Simulation summary

## hexagonal MoP, -1% biaxial strain in the (11-20) plane
r2SCAN+rVV10 results
volume: 14 Å³/atom
experiment: unstrained MoP (P-6m2): volume = 14.35 Å³/atom (diffraction)

## monoclinic KSSeY in C2/m
PBEsol results
remark: doubtful: it relaxed to a cell whose proportions differ from the given one's by over 8%
volume: 27 Å³/atom

## Y2ScN2 in Cm
PET-OMat-S (machine-learned potential) results
volume: 17 Å³/atom

## tetragonal AlGaIn₂P₄ in I4̄
r2SCAN+D4 results
volume: 23 Å³/atom

## cubic OSc₃Ta in Pm3̄m
r2SCAN+D3(BJ) results
volume: 17 Å³/atom

## MgCu2Al in C2/m
PET-OMAD-S (machine-learned potential) results
volume: 14 Å³/atom

## löllingite-type As₂Ru, +2% uniaxial strain along [001]
r2SCAN results
volume: 17 Å³/atom
experiment: unstrained As2Ru (Pnnm): volume = 16.61 Å³/atom (diffraction)

## tetragonal La₂PdRu in P4/mmm
LDA results
volume: 22 Å³/atom

## orthorhombic AlTa₃Zr₂ in Cmmm
r2SCAN+rVV10 results
volume: 19 Å³/atom

## orthorhombic AlMgY in Imma
HSE06 results
volume: 23 Å³/atom

## orthorhombic Al₂In₂NP₃ in Amm2, -1.5% biaxial strain in the (001) plane
GFN1-xTB (tight binding) results
volume: 21 Å³/atom

## HfSiO4 in I41/amd
LDA results
volume: 10 Å³/atom
experiment: volume = 10.73 Å³/atom (diffraction)